First-principles data

LiO₂Cl [Cmcm], at 3 GPa / HSE06+D3 / atomic volume 12.4 A^3/atom [observed: LiO2Cl (P42/ncm) at ambient pressure: volume = 14.35 Å³/atom (293 K, diffraction)]
PtNiTe₄ [P2/m] / OFR2 / average DOS within approximately ±0.2 eV of the Fermi level 0.497 states/eV per atom
Mg₃LaAl₈ [P3m1] / DFT-PBEsol / atomic volume 19.4 A^3/atom
ReFeNi [P3m1] / DFT-HSE06 (remark: not the ground state) / average DOS within approximately ±0.2 eV of the Fermi level 0.672 states/eV per atom / spin polarization ratio near the Fermi energy -40.38 % / largest local magnetic moment (spin contribution) 3.473 μB
InAl₂N₃ [P3m1], +0.75% biaxial strain in the (10-10) plane / DFT-PBEsol / atomic volume 12.2 A^3/atom
Cr2SnGe3 [Amm2] / DFT-r2SCAN / calculated density 8.168 g/cc / avg. NN distance rNN 2.591 angstrom / a 4.615 angstrom / unit-cell parameter b 4.634 angstrom / c 8.376 angstrom / average nearest-neighbor distance around Sn (CN = 14) 2.899 angstrom
ordered Nb₀.₅Ta₀.₅Mo₂ [P3m1] / DFT-r2SCAN / atomic volume 16.3 A^3/atom
NbOsAs [F-43m] / DFT (LDA) / atomic volume 17.3 A^3/atom
La₂AlInO₆ [R3̄] / CAM-B3LYP / lowest optical phonon frequency at Γ (imaginary shown as negative) 49.52 cm^-1
TiGa₂Al [I4/mmm] / DFT-HSE06 / Debye temperature (elastic) 516.3 K
Ag₂Pd₂SnSb [P4mm] / HISS+SOC / atomic volume 18.7 A^3/atom
Hg2PCl2 [C2/m] / DD-RSH-CAM+SOC / calculated band gap Eg 2.86 eV
Ti₅Ag₃ [P4̄m2] / WC / net magnetic moment μ 0.19 Bohr magnetons per atom
Ag₈Ga [I4/mmm] / DFT-r2SCAN / average DOS within approximately ±0.2 eV of the Fermi level 0.270 states/eV per atom
InGa₂Al₃P₆ [P3m1] / DD-RSH-CAM / calculated band gap Eg 2.08 eV
Zr₂SnS₂Se₄ [P3m1], +2.4% uniaxial strain along [11-20] / r2SCAN+rVV10 / calculated minimum direct energy gap 1.056 eV
MgRh₂In [Fm3̄m] / SG4 / calculated band gap Eg 0.00 eV
NaAgF6 [R-3] / DFT-HSE06 / calculated minimum direct energy gap 3.633 eV
anatase TiO₂ [I4₁/amd] / DFT (LDA) / ΔEf -3.39 eV/atom [observed: formation enthalpy = -938.7 kJ/mol (anatase, 298 K)]
Ca2Ta2O7 [Fd-3m], at 5 GPa / DFT-r2SCAN / a 10.33 angstrom / calculated density 6.674 g/cc / avg. NN distance rNN 2.037 angstrom / smallest first-neighbour distance of calcium 2.237 angstrom / longest center-to-vertex distance in the Ca coordination polyhedron 2.237 angstrom / ΔV/V0 -2.857 % [observed: Ca2Ta2O7 (pyrochlore, Fd-3m) at ambient pressure: a = 10.42 Å]
WV₂Si₆ [C222] / DFT-PBEsol (remark: without LO-TO splitting) / highest optical phonon frequency at Γ 450 cm^-1
Rb₂NaInI₄ [P2/m] / DFT (LDA) (remark: doubtful) / hole eff. mass (directional harmonic avg.) 1.026 m_e
Hg₃SSe₂ [C2/c] / PET-OMat-S (machine-learned potential) (remark: without LO-TO splitting) / highest optical phonon frequency at Γ 322 cm^-1
NaSbTe2 [P4mm] / TASK (remark: doubtful: the gap is so narrow that the bands may be inverted) / electron band mass 0.06 m_e